DFT results

K2TlGaI4 [P2/m] was studied in r2SCAN+rVV10, where its electrons per atom (filled shells, K 3p) equals 6.0, its band centre from the valence band top (filled shells, K 3p) equals -13.01 eV, its electrons per atom (filled shells, Tl 6s) equals 2.0, its band centre from the valence band top (filled shells, Tl 6s) equals -3.76 eV, its electrons per atom (filled shells, Tl 6p) equals 1.0 and its electrons per atom (filled shells, Ga 4s) equals 2.0.

Cs2CdCl2F2 [I4/mmm] was studied in r2SCAN+rVV10, where its electron density of states mass equals 0.50 m_e, its effective density of conduction states at 300 K equals 8.9e+18 per cm³, its distance to the next conduction band equals 2.48 eV, its hole mass equals 3.8 m_e, its hole density of states mass equals 5.6 m_e and its effective density of valence states at 300 K equals 3.4e+20 per cm³.

CaFeAl9 [P63/mmc] was studied in r2SCAN, where its net magnetic moment equals 0.00 μB/atom.

Ba2Bi [Pnma] was studied in r2SCAN+rVV10, where its formation energy equals -1.00 eV/atom.

Sr2RhF8 [C2/m] was studied in r2SCAN, where its electron density of states mass equals 19 m_e, its effective density of conduction states at 300 K equals 2e+21 per cm³, its distance to the next conduction band of its spin equals 1.88 eV, its hole density of states mass equals 26 m_e, its effective density of valence states at 300 K equals 3.3e+21 per cm³ and its distance to the next valence band of its spin equals 0.33 eV.

Within HSE06, Ba2SrTeO6 [Fm-3m] is found to have a calculated least direct gap of 5.31 eV, a calculated band gap with spin-orbit coupling of 5.31 eV and a calculated least direct gap with spin-orbit coupling of 5.31 eV.

Within r2SCAN, Ca2Mg3In [R-3m] is found to have a bulk modulus of 36 GPa.

KTcCl3 [C2/c] was studied in r2SCAN+rVV10 shifted to the HSE06 gap, where its refractive index at 589 nm (along b) equals 1.93, its refractive index at 589 nm (at 42° from c) equals 1.97 and its refractive index at 589 nm (at 39° from a) equals 2.21.

Within r2SCAN+U, CaFe2O4 [Pmmn] is found to have a distance to the next valence band of its spin of 0.15 eV.

Within r2SCAN+U, Rb2NpBr4Cl2 [C2/m] is found to have a nearest neighbours (Np–Cl) of 2.59 Å, a nearest neighbours (Np–Br) of 2.78 Å and a nearest neighbours (Rb–Cl) of 3.37 Å.

beta-Si3N4 was studied in r2SCAN, where its gap slope with pressure equals 14.8 meV/GPa, its calculated gap slope with log volume equals -3.78 eV, its calculated least direct gap slope with log volume equals -3.99 eV and its hydrostatic bulk modulus equals 255 GPa. In the lab, it shows a bulk modulus of 270 GPa (equation of state).

Cu3Sn3S8 [R-3m] was studied in r2SCAN, where its net spin moment (with spin-orbit coupling) equals 1.00 μB per formula unit.

Sr3H5F [Cmcm] was studied in r2SCAN, where its electron density of states mass equals 0.56 m_e, its effective density of conduction states at 300 K equals 1e+19 per cm³, its distance to the next conduction band equals 1.18 eV, its hole mass equals 0.67 m_e, its hole density of states mass equals 2.0 m_e and its effective density of valence states at 300 K equals 6.8e+19 per cm³.

Within r2SCAN, BaNi2Ir [R-3m] is found to have a sizes of spin moments (with spin-orbit coupling, Ni) of 0.33 μB, a sizes of spin moments (with spin-orbit coupling, Ir) of 0.33 μB and a net spin moment (with spin-orbit coupling) of 0.86 μB per formula unit.

Au3Zn4 [Immm] was studied in r2SCAN, where its states at Fermi level with spin-orbit coupling equals 0.25 per eV per atom.

Pt5Zn [C2/m] was studied in r2SCAN, where its mean Bader charge (Pt) equals -0.15 e and its mean Bader charge (Zn) equals 0.76 e.